Q: What does DFT (PBE) give for Zn3InScO6 (R3m) (remark: doubtful: it includes the strain energy of another functional's geometry)?
A: The E_form is -2.06 eV per atom.

Q: What does HSE06@PBE give for ZnGeN2 (Pna21) (on the lattice of ZnSiN2)?
A: The calculated band gap Eg is 3.76 eV.
In experiments on unstrained ZnGeN2 (beta-NaFeO2-type orthorhombic, Pna21), the band gap is 3.4 eV (powder, UV-vis diffuse reflectance).